DFT results

## BiAs3Se6 in P21/m, +1.5% biaxial strain in the (001) plane
PBEsol results
conduction-band effective mass: 0.15 m₀

## Ni4Au5 in I4/mmm
SevenNet-0 (machine-learned potential) results
remark: doubtful: it relaxed to a cell whose proportions differ from the given one's by over 8%
cell volume per atom: 15 Å^3/atom

## C15 NbCr2 in Fd-3m, #227
SevenNet-0 (machine-learned potential) results
cell volume per atom: 14 Å^3/atom
experiment: volume 14.13 Å³/atom (diffraction)

## LaTlS2 in R-3m, #166
PBEsol results
C13: 32.49 GPa
C33: 63.55 GPa
C44: 25.56 GPa
ν_VRH: 0.286
speed of sound (longitudinal, polycrystalline): 3.555 km s⁻¹
transverse sound velocity vt of the polycrystalline aggregate: 1.946 km s⁻¹

## xenon in Im-3m, #229
PET-OMAD-S+D3(BJ) (machine-learned potential) results
structural energy difference ΔE relative to the fcc phase: 8.84 meV per atom

## Ce2Pt4ZnAl3 in P-4m2, #115
PBEsol+SOC results
total magnetic moment per atom: 0.1 Bohr magnetons per atom

## TaNb2MoCo8 in P3m1, #156
PBEsol+SOC results
total magnetic moment per atom: 0.2 Bohr magnetons per atom

## 2H-silver gallium oxide in P63/mmc, #194
HSE06@PBE results
calculated Eg: 1.9 eV
experiment: AgGaO2 (β, cristobalite type): band gap 2.18 eV

## Ti6C in P-31m, #162
MACE-MPA-0 (machine-learned potential) results
cell volume per atom: 16 Å^3/atom

## BaPt3Cu2 in P6/mmm, #191, +2.4% uniaxial strain along [0001], other dimensions held
r²SCAN+SOC results
calculated Eg: 0.0 eV

## NiPt3 in P4/mmm
PBEsol+SOC results
remark: not the ground state
average DOS within approximately ±0.2 eV of the Fermi level: 1.588 states/eV per atom
highest spin moment of any atom: 0.547 μB
maximum absolute site-resolved orbital moment m_orb: 0.043 μB

## yttrium sesquiselenide in P-3m1, #164
PBEsol results
density ρ: 5.337 g/cm³
average nearest-neighbour interatomic distance: 2.822 Å
a-axis length: 4.458 Å
cell parameter along the c axis: 7.497 Å
average distance from the Se site to the atoms in its nearest-neighbour shell: 2.945 Å
experiment: Y2Se3 (Fddd): density 5.13 g/cm³